DFT results

According to PET-OMat-S+D3(BJ) (machine-learned potential), α-copper indium diselenide (ε_biax = -0.75% in the (001) plane) has a volume of 24.2 A^3/atom. Measurements on unstrained CuInSe2 (I-42d) find a volume of 24.30 Å³/atom (293 K, diffraction).
According to DFT-PBEsol, ordered Ba₀.₅Ca₀.₅TiO₃ [P4/mmm] (P4/mmm chemical order, 67% hetero-pairs) has a mass density of 5.100 g/cm³ and a mean nearest-neighbour (NN) spacing of 2.117 Å.
At the DFT-PBE level, ZrCu [Cm] shows a computed energy band gap of 0.00 eV.
At the DFT-PBE level, Ta2Fe3Ga [P63/mmc] shows a total magnetic moment per atom of 0.75 μB/atom.